[r2SCAN] Tb-Pt-Cu compound Tb4Pt3Cu [Pm, monoclinic]: compression modulus = 101 GPa
[r2SCAN] MgCd4O5 [I4/m]: compression modulus = 149 GPa
[r²SCAN+rVV10] yttrium tin selenide (Y5SnSe4) [I4/m, tetragonal]: compression modulus = 78 GPa
[r2SCAN] calcium palladium phosphide (CaPd4P2) [P42/mnm, tetragonal]: compression modulus = 144 GPa
[r²SCAN+rVV10] hafnium zirconium selenide (HfZr2Se6) [P-3m1, trigonal]: compression modulus = 35 GPa
[r2SCAN] sodium terbium oxide (NaTbO2) [I41/amd, tetragonal]: compression modulus = 107 GPa
[r2SCAN] Hf2Ti3Ge3 [P63/mcm]: compression modulus = 131 GPa
[r2SCAN] IrPTe [Pbca]: compression modulus = 158 GPa
[r²SCAN+rVV10] lead titanium oxide (PbTi2O6) [Pbcn, orthorhombic]: compression modulus = 191 GPa
[r2SCAN] W-Rh compound WRh [Pmma, orthorhombic]: compression modulus = 314 GPa
[r2SCAN] Re-Fe compound Re7Fe3 [P21, monoclinic]: compression modulus = 299 GPa
[r2SCAN] Heusler Co2MnGa: compression modulus = 194 GPa
[r2SCAN] hafnium zinc antimonide (Hf5ZnSb3) [P63/mcm, hexagonal]: compression modulus = 129 GPa
[r2SCAN] Cd16RuSi15N32 [P1, triclinic]: compression modulus = 187 GPa
[r²SCAN+rVV10] Ag2MgSiTe4 [I-4, tetragonal]: compression modulus = 46 GPa
[r²SCAN+rVV10] potassium ruthenium phosphide (KRuP) [P4/nmm, tetragonal]: compression modulus = 22 GPa
[r2SCAN] yttrium telluride (Y5Te7) [C2/m, monoclinic]: compression modulus = 36 GPa
[r2SCAN] Hf-Nb-Tl compound Hf2NbTl [P4/mmm, tetragonal]: compression modulus = 116 GPa
[r2SCAN] calcium molybdenum oxide (CaMo5O8) [P21/c, monoclinic]: compression modulus = 182 GPa
[r²SCAN+rVV10] rubidium aluminum antimonide (Rb2Al2Sb3) [C2/m, monoclinic]: compression modulus = 26 GPa
[r2SCAN] Sc4PSe3 [Cmmm]: compression modulus = 89 GPa
[r2SCAN] cubic perovskite BaOsO3: compression modulus = 196 GPa
[r²SCAN+U+rVV10] ungemachite (K3Na8Fe(NO3)2(SO4)6·6H2O): compression modulus = 34 GPa
[r2SCAN] vanadium sulfide (V3S4) [P63/m, hexagonal]: compression modulus = 58 GPa
[r²SCAN+rVV10] barium ruthenium antimonide (BaRu2Sb2) [I4/mmm, tetragonal]: compression modulus = 67 GPa
[r2SCAN] calcium copper silicide (Ca4Cu3Si) [Pmm2, orthorhombic]: compression modulus = 43 GPa
[r2SCAN] AgAuZn2 [Fm-3m]: compression modulus = 124 GPa
[r2SCAN] HoNiGe2 [Cmcm]: compression modulus = 113 GPa
[r²SCAN+U] magnesium molybdenum oxide (Mg3MoO6) [R3, rhombohedral]: compression modulus = 151 GPa
[r2SCAN] CrB-type NiB: compression modulus = 278 GPa
[r2SCAN] strontium ruthenium oxide (SrRuO4) [I41/a, tetragonal]: compression modulus = 73 GPa
[r2SCAN] CuAu I: compression modulus = 158 GPa [experiment: CuAu (alloy, Fm-3m): bulk modulus 163 GPa ((C11+2C12)/3 from measured elastic constants)]